We ran HSE06 on SrGa4Se7 [No. 31] and found that its least vertical distance from the electrons' band to the next, near its edge, in HSE06, up to 5 eV is 0.03 eV.
We ran r2SCAN on NaCu3O2 [No. 72] and found that its lattice thermal conductivity along a at 300 K by the Boltzmann equation in r2SCAN is 2.78 W/(m K), its lattice thermal conductivity along b at 300 K by the Boltzmann equation in r2SCAN is 4.41 W/(m K), its lattice thermal conductivity along c at 300 K by the Boltzmann equation in r2SCAN is 5.40 W/(m K), its free path beyond which half of the heat is carried at 300 K by the Boltzmann equation in r2SCAN is 11.9 nm, its mean lattice thermal conductivity with one isotope of each element at 300 K by the Boltzmann equation in r2SCAN is 4.24 W/(m K) and its share of the heat-carrying phonons' scattering that is by four-phonon collisions at 300 K by the Boltzmann equation in r2SCAN is 22.7 %.
When HgZn2Se3 [No. 44] (temperature: 300, bands: hse06, carriers: holes, doping: 19) is calculated with derived from HSE06 and from r²SCAN's bands fitted to HSE06's (with spin-orbit coupling), the calculated band gap with spin-orbit coupling is 1.22 eV.
When ordered PdIn0.5Al0.5(110) surface [No. 123] is calculated with PBEsol, the surface energy is 1.20 J/m².
We ran r2SCAN on Lu2ZrN2 [No. 71] and found that its calculated band gap is 0.00 eV.
When Mg2ZnS3 [No. 9] is calculated with r2SCAN, the net moment is 0.00 μB per atom.
We ran r2SCAN on Y4InSe3 [No. 139] and found that its energy of formation is -1.68 eV per atom.
When ZrReSi [No. 189] is calculated with r2SCAN, the lowest optical vibration at Γ is 138 cm⁻¹ and the highest vibration at Γ, without the longitudinal shift is 434 cm⁻¹.
We ran HSE06 on Ba3Sn2P4 [P21/c] and found that its calculated least direct gap is 1.43 eV.
We ran r²SCANh on MgBeTe2 [No. 122] and found that its calculated band gap is 3.02 eV.
We ran Boltzmann equation in r²SCAN on Ba4ZrO6 [R-3c] and found that its share of the lattice thermal conductivity that is tunnelling between modes at 300 K by the Boltzmann equation in r2SCAN is 19.03 %, its ratio of the lattice thermal conductivity in r2SCAN at 300 K in the best direction to that in the worst is 1.53, its lattice thermal conductivity in r2SCAN at 300 K in the worst direction is 1.76 W/(m K), its mean width of the phonons, as a share of their frequency, in r2SCAN at 300 K is 3.3 % and its mean lattice thermal conductivity at 300 K by the Boltzmann equation in r2SCAN is 2.07 W/(m K).
We ran r²SCAN+rVV10 on Y3Ni3Sb4 [No. 220] and found that its density is 7.36 g/cm³, its energy above competing phases is 44 meV/atom, its cohesive energy is 4.78 eV/atom and its states at Fermi level is 0.47 per eV per atom.
When ilmenite-type ZnGeO3 [R-3] is calculated with HSE06, the lattice thermal conductivity in its best direction at 300 K by the Boltzmann equation in HSE06 is 10.04 W/(m K).
When ordered Sn0.25Ge0.75 [No. 115] is calculated with Meep, on r²SCAN, the contrast of the mask's dense lines is 91.6 % and the mask's difference in best focus between two pitches is 15.3 nm.
We ran r2SCAN on Ba4UN4 [No. 5] and found that its volume is 25.3 Å³ per atom.
When CaGaGeH [No. 156] is calculated with Boltzmann equation in r²SCAN+rVV10, the share of the lattice thermal conductivity that is tunnelling between modes at 300 K by the Boltzmann equation in r2SCAN is 1.52 %, the ratio of the best direction's lattice thermal conductivity to the worst's at 300 K by the Boltzmann equation in r2SCAN is 1.60, the lattice thermal conductivity in its worst direction at 300 K by the Boltzmann equation in r2SCAN is 4.32 W/(m K), the mean width of the phonons, as a share of their frequency, at 300 K by the Boltzmann equation in r2SCAN is 1.28 %, the mean lattice thermal conductivity at 300 K by the Boltzmann equation in r2SCAN is 6.04 W/(m K) and the mean lattice thermal conductivity in r2SCAN with dispersion forces at 300 K in grains of 20 nm is 2.88 W/(m K).
When Ba3P14 [No. 14] is calculated with r2SCAN, the volume is 25.9 Å³ per atom. As measured, it has a volume of 24.94 Å³/atom (diffraction).
When YSi2 [No. 191] is calculated with r2SCAN, the net moment is 0.00 μB per atom.
We ran a photodiode's simulation (drift-diffusion, with HSE06's gap and carriers and r²SCAN's spectrum) on Mg3MoO6 [R-3] (wavelength: 850, thickness: 1000, diameter: 20, bias: 1, gap: HSE06, bands: hse06) (remark: for evenly absorbed light, since the calculation absorbs none) and found that its saturation current density is 515.5 A/cm².
We ran r2SCAN on GaGeO3 [No. 15] and found that its shear modulus is 48 GPa and its Young's modulus is 126 GPa.
When Sr4TiN4 [No. 2] is calculated with r²SCAN+rVV10, the net moment is 0.00 μB per atom.
When SnSiTe3 [P-31m] is calculated with r2SCAN, the net moment is 0.00 μB per atom.
We ran r2SCAN on the (001) surface of Ba3RhO5 [Immm] and found that its work function is 0.94 eV.
When ilmenite-type MgSnO3 [No. 148] is calculated with PBE0 (remark: without LO-TO splitting), the top optical phonon is 651 cm⁻¹.
We ran r2SCAN on NbCuSi [No. 129] and found that its Drude lifetime of the electrons at 300 K in r2SCAN, with any correction for spin-orbit coupling is 42.1 fs, its phonon-limited resistivity at 77 K by Ziman's formula in r2SCAN, with any correction for spin-orbit coupling is 2.22 μΩ cm, its plasma energy in r2SCAN, with any correction for spin-orbit coupling is 2.43 eV, its rise of the phonon-limited resistivity with temperature at 300 K in r2SCAN, with any correction for spin-orbit coupling is 0.391 % per K, its ratio of the highest to the lowest resistivity by direction is 1.15 and its phonon-limited resistivity at 300 K along the best direction is 17.98 μΩ cm.
When Nb2Si(111) surface [No. 140] is calculated with r2SCAN, the surface energy is 2.55 J/m².
When CrGeO4 [No. 109] is calculated with r²SCAN, quasi-harmonic to first order, the mean linear thermal expansion at 300 K by r2SCAN is 5.7 10⁻⁶/K, the mean linear thermal expansion from 300 to 1000 K by r2SCAN is 7.5 10⁻⁶/K, the mean Grüneisen parameter at 300 K by r2SCAN is 1.36 and the thermal pressure coefficient at 300 K by r2SCAN is 4.21 MPa/K.
We ran HSE06 on Cd4ZnTe5 [I-4] (temperature: 300) and found that its lattice thermal conductivity along c at 300 K by the Boltzmann equation in HSE06 is 4.84 W/(m K) and its rise in the lattice thermal conductivity in HSE06 at 300 K with one isotope of each element is 1.0 %.
When rock-salt ThN is calculated with r2SCAN, the net moment is 0.00 μB per atom.
When TlLuO3 [P63cm] is calculated with r2SCAN, the lattice thermal conductivity along a at 300 K by the Boltzmann equation in r2SCAN is 3.84 W/(m K), the lattice thermal conductivity along b at 300 K by the Boltzmann equation in r2SCAN is 3.84 W/(m K), the lattice thermal conductivity along c at 300 K by the Boltzmann equation in r2SCAN is 5.86 W/(m K), the free path beyond which half of the heat is carried at 300 K by the Boltzmann equation in r2SCAN is 65.3 nm, the mean lattice thermal conductivity with one isotope of each element at 300 K by the Boltzmann equation in r2SCAN is 4.56 W/(m K) and the share of the heat-carrying phonons' scattering that is by four-phonon collisions at 300 K by the Boltzmann equation in r2SCAN is 6.5 %.
When Mg6SiO8 [No. 225] is calculated with r2SCAN, the calculated band gap is 5.86 eV.
When SrPbTeO6 [P312] is calculated with r2SCAN, the energy of formation is -1.65 eV per atom.